{"compound": "TaW2N3", "space_group": "P4/mmm", "method": "r2SCAN", "remark": "without LO-TO splitting", "top optical phonon [cm-1]": 642}
{"compound": "HfTiFe4", "space_group": "F-43m", "method": "PBEsol", "remark": "doubtful; without LO-TO splitting", "top optical phonon [cm-1]": 389}
{"compound": "ScHAt2", "space_group": "P63/mmc", "system": "on the lattice of YHAt2", "method": "r²SCAN+D3(BJ)", "remark": "without LO-TO splitting", "top optical phonon [cm-1]": 855}
{"compound": "ordered BaS0.25Se0.75", "space_group": "Cmmm", "system": "-2.4% biaxial strain in the (100) plane", "method": "PBEsol", "remark": "without LO-TO splitting", "top optical phonon [cm-1]": 189}
{"compound": "MgCdZn2O4", "space_group": "R3m", "method": "SevenNet-l3i5 (machine-learned potential)", "remark": "without LO-TO splitting", "top optical phonon [cm-1]": 576}
{"compound": "KHfF5", "space_group": "Immm", "method": "BLYP+U", "remark": "without LO-TO splitting", "top optical phonon [cm-1]": 577}
{"compound": "ordered Ge0.7Si0.3", "space_group": "R3m", "system": "+1.6% biaxial strain in the (11-20) plane", "method": "Tersoff (force field)", "remark": "without LO-TO splitting", "top optical phonon [cm-1]": 479}
{"compound": "B20 RuGe", "space_group": "P213", "system": "+1% uniaxial strain along [110], other dimensions held", "method": "SevenNet-0 (machine-learned potential)", "remark": "without LO-TO splitting", "top optical phonon [cm-1]": 225}
{"compound": "3R-copper aluminum oxide", "system": "-1% biaxial strain in the (11-20) plane", "method": "PBEsol", "remark": "without LO-TO splitting", "top optical phonon [cm-1]": 776, "expt.": "unstrained CuAlO2 (rhombohedral delafossite, R-3m): highest zone-centre phonon 767.2 cm⁻¹ (Raman spectroscopy)"}
{"compound": "Au3TaS3Te", "space_group": "R3m", "method": "r2SCAN", "remark": "without LO-TO splitting", "top optical phonon [cm-1]": 387}
{"compound": "MnAgGa", "space_group": "P63/mmc", "method": "r2SCAN", "remark": "without LO-TO splitting", "top optical phonon [cm-1]": 222}
{"compound": "Bi2OS2", "space_group": "Ibam", "system": "+3% shear strain between [100] and [001]", "method": "PBEsol", "remark": "without LO-TO splitting", "top optical phonon [cm-1]": 441}
{"compound": "Mn3Co4Zn", "space_group": "R-3m", "method": "PBEsol", "remark": "without LO-TO splitting", "top optical phonon [cm-1]": 283}
{"compound": "Zr2SiGeO8", "space_group": "I-4m2", "method": "PBEsol", "remark": "without LO-TO splitting", "top optical phonon [cm-1]": 957}
{"compound": "wurtzite boron arsenide", "space_group": "P63mc", "system": "at 4 GPa", "method": "PBEsol", "remark": "without LO-TO splitting", "top optical phonon [cm-1]": 724, "expt.": "BAs (zinc blende, F-43m) at ambient pressure: highest zone-centre phonon 698 cm⁻¹ (single crystal, 294 K, Raman spectroscopy)"}
{"compound": "CdBiSbF8", "space_group": "Cm", "method": "r²SCAN+D3(BJ)", "remark": "doubtful; without LO-TO splitting", "top optical phonon [cm-1]": 547}
{"compound": "CdZn6O7", "space_group": "R3m", "method": "PBEsol", "remark": "without LO-TO splitting", "top optical phonon [cm-1]": 570}
{"compound": "In7NP6", "space_group": "R3m", "method": "PBEsol", "remark": "without LO-TO splitting", "top optical phonon [cm-1]": 492}
{"compound": "AuPd2In", "space_group": "P4/mmm", "method": "LDA", "remark": "without LO-TO splitting", "top optical phonon [cm-1]": 197}
{"compound": "K2CdThTe4", "space_group": "P2/m", "method": "PET-MAD-S 1.6 (machine-learned potential)", "remark": "without LO-TO splitting", "top optical phonon [cm-1]": 154}
{"compound": "KNaAg2C4N4", "space_group": "P2/m", "system": "at 8 GPa", "method": "PET-OMat-S (machine-learned potential)", "remark": "without LO-TO splitting", "top optical phonon [cm-1]": 2195}
{"compound": "Cu2PbO2", "space_group": "C2/c", "method": "r2SCAN", "remark": "without LO-TO splitting", "top optical phonon [cm-1]": 610}
{"compound": "CoAuCu", "space_group": "P3m1", "system": "+2% biaxial strain in the (11-20) plane", "method": "r2SCAN", "remark": "without LO-TO splitting", "top optical phonon [cm-1]": 222}
{"compound": "Cs4KCuO2Te", "space_group": "P4/mmm", "system": "on the lattice of Cs4KCuO2Se", "method": "PBEsol", "remark": "without LO-TO splitting", "top optical phonon [cm-1]": 625}
{"compound": "TiCuB", "space_group": "P-3m1", "method": "PBEsol", "remark": "without LO-TO splitting", "top optical phonon [cm-1]": 991}
{"compound": "Ta2HfW5", "space_group": "P-4m2", "method": "PBEsol", "remark": "without LO-TO splitting", "top optical phonon [cm-1]": 201}
{"compound": "TiNb3C4", "space_group": "Pm-3m", "system": "on the lattice of Nb3CrC4", "method": "SevenNet-0 (machine-learned potential)", "remark": "without LO-TO splitting", "top optical phonon [cm-1]": 524}
{"compound": "Ba3Mg2As4", "space_group": "C2/m", "method": "PBEsol", "remark": "without LO-TO splitting", "top optical phonon [cm-1]": 267}
{"compound": "WMo6", "space_group": "R-3m", "method": "PET-OMat-S (machine-learned potential)", "remark": "without LO-TO splitting", "top optical phonon [cm-1]": 222}
{"compound": "WN2", "space_group": "Fd-3m", "method": "PBEsol", "remark": "without LO-TO splitting", "top optical phonon [cm-1]": 1234}
{"compound": "Ti6NbMoC4", "space_group": "R3m", "method": "SevenNet-l3i5 (machine-learned potential)", "remark": "without LO-TO splitting", "top optical phonon [cm-1]": 686}
{"compound": "K2NiF4-type Ba2ZrO4", "method": "r2SCAN", "remark": "without LO-TO splitting", "top optical phonon [cm-1]": 533}